First-principles data

With PBEsol, we obtain for Ir5Ni3 (I-4m2, #119) ((001) plane strained biaxially by -2.4%) a calculated band gap of 0.0 eV. Calculations on ZrTaV4 (Pmma) with PBEsol yield a volume of 15 Å³ per atom. With LDA, we obtain for Mo3Rh (Pm-3n, #223) a density of states within about 0.2 eV of the Fermi level of 1.299 states/eV per atom. With GFN1-xTB (tight binding), we obtain for CoSi2 (Pnnm) a volume of 14 Å³ per atom. Experiment gives CoSi2 (Fm-3m) a volume of 12.87 Å³/atom (diffraction).